Computed values

Crystal, Symmetry, Case, Functional, Remark, Result, expt.
NaLi3H4, Pmmm, -, PBEsol, -, volume 9.5 Å³/atom, -
SnC, P6_3mc, "uniaxial strain ∥ [1-100]: -2.4%, transverse dimensions constant", PBEsol, -, mean distance to the nearest neighbour 2.150 Å; shortest distance from C to its first shell of neighbours 2.149 Å; longest distance from C to its first shell of neighbours 2.170 Å, -
HfZrO3S, Pmm2, -, vdW-DF-C09, -, formation energy -3.10 eV/atom, -
MoZr2Se6, C2/m, -, rVV10, not the ground state, density of states within about 0.2 eV of the Fermi level 0.477 states/eV per atom; spin polarisation near the Fermi level 25.44 %; largest spin moment on one atom 0.955 μB, -
Mg3CdO4, P2/m, -, PBE, -, shear modulus (Hill average) 82.86 GPa; Young's modulus (Hill average) 207.7 GPa; Poisson's ratio (Hill average) 0.253; longitudinal speed of sound in a polycrystal 7.215 km/s; transverse speed of sound in a polycrystal 4.147 km/s, -
Cd8S7Se, P3m1, +1.5% uniaxial strain parallel to [1-100], PBEsol+D3(BJ), -, "energy relative to the unstrained cell 0.780 meV/atom; uniaxial stress, positive in tension 0.689 GPa", -
TiS2, P-3m1, -, PBE+D3(BJ), -, density of states within about 0.2 eV of the Fermi level 0.179 states/eV per atom; mean Fermi velocity 3.333 10⁵ m/s, -
orthorhombic perovskite NaZnF3, -, "(001) biaxial strain, ε = +1.5%", HSE06@PBE, -, calculated smallest direct gap 6.316 eV, -
AuAg2PdIn, R3m, -, LDA, -, density of states within about 0.2 eV of the Fermi level 0.321 states/eV per atom, -
Al3P2As, P3m1, "(0001) biaxial strain, ε = +1.6%", SCAN, -, mean electron effective mass 0.33 m_e, -
MoSi7C8, R3m, +1% uniaxial strain parallel to [0001], GFN1-xTB (tight binding), -, density of states within about 0.4 eV of the Fermi level 0.126 states/eV per atom, -
Hf2AgCd, P4mm, -, PBE, without LO-TO splitting, highest zone-center phonon frequency 156 cm-1, -
GeSiO4, Pc, "uniaxial strain ∥ [010]: +1.5%, transverse dimensions constant", PBE, -, hole mass (harmonic mean over directions) 2.491 m_e, -
Nb2AsP, Imm2, "(001) biaxial strain, ε = +2%", PBE, -, longest distance from Nb to its first shell of neighbours 2.644 Å; strain normal to the (001) plane -1.769 %, -
ZnInGaO4, Imma, on the lattice of CdInGaO4, PBE, -, mean distance to the nearest neighbour 2.099 Å; mean distance from the Zn site to its 4 nearest neighbours 2.131 Å, -
CuAlS2, Pmn2_1, -, PBE, -, formation energy -0.73 eV/atom, -
3C-SiC, F-43m, -, LDA, -, shear modulus (Hill average) 192.1 GPa; Young's modulus (Hill average) 449.7 GPa; elastic constant C11 399.8 GPa; elastic constant C12 141.3 GPa; elastic constant C44 250.5 GPa, "shear modulus = 186 GPa (β), Young's modulus = 440 GPa (polycrystal, CVD, over 99.99% dense), C11 = 390 GPa (cubic), C12 = 142 GPa (cubic), C44 = 236 GPa"
CuSnO2, P4mm, -, r2SCAN+rVV10, -, mean Fermi velocity 5.050 10⁵ m/s, -
hcp Zn, P63/mmc, at 6 GPa, PBEsol, -, density of states within about 0.2 eV of the Fermi level 0.172 states/eV per atom; mean Fermi velocity 14.76 10⁵ m/s; melting point 913.0 K, Zn (P63/mmc) at ambient pressure: melting point = 693 K (commercially pure)
Li2MnNbO4, Imma, -, PBE, -, net magnetic moment 0.59 μB/atom, -
GeSb2S2Te2, R3m, -, HSE06, doubtful: the gap is so narrow that the bands may be crossed or inverted, calculated band gap 0.06 eV, -
CoAgCu, P3m1, "(0001) biaxial strain, ε = -4.5%", MACE-MPA-0 (machine-learned potential), -, "energy relative to the unstrained cell 62.40 meV/atom; mean in-plane stress, positive in tension -18.10 GPa", -
YAlAs2, P4/mmm, on the lattice of ScAlAs2, LDA, doubtful, density of states within about 0.2 eV of the Fermi level 0.196 states/eV per atom, -
Fe2Co3Pd3, Pmmm, -, MACE-MPA-0 (machine-learned potential), -, formation energy 0.00 eV/atom, -
InAlPAs, R3m, "(0001) biaxial strain, ε = -1%", GFN1-xTB (tight binding), -, volume 23.3 Å³/atom, -
NiS, Fm-3m, -, LDA, -, density of states within about 0.4 eV of the Fermi level 0.648 states/eV per atom; shear modulus (Hill average) 57.48 GPa; Young's modulus (Hill average) 155.0 GPa; elastic constant C11 244.1 GPa; elastic constant C12 118.9 GPa; elastic constant C13 148.4 GPa, -
Fe2MnNi, P2/m, -, SCAN, -, net magnetic moment 2.23 μB/atom, -
InGaY2N4, P-42m, "+1.5% biaxial strain in the (100) plane, other dimensions held", PBE0@PBE, -, calculated band gap 2.15 eV, -
In5BN6, Cm, -, PET-MAD-S 1.6 (machine-learned potential), -, volume 13.8 Å³/atom, -
Cu2Ni3SbO8, R-3m, -, CHGNet 0.3.0 (machine-learned potential), -, lowest optical phonon at the zone centre (negative if imaginary) 74.28 cm⁻¹, -
TlI-type SnS, -, "(100) biaxial strain, ε = -1.5%", PBE, -, volume 24.3 Å³/atom, unstrained SnS (Pnma): volume = 24.31 Å³/atom (diffraction)
Hf3ZrC2N2, Pm, "uniaxial strain ∥ [001]: +1%, transverse dimensions constant", vdW-DF-cx, -, density of states within about 0.2 eV of the Fermi level 0.250 states/eV per atom, -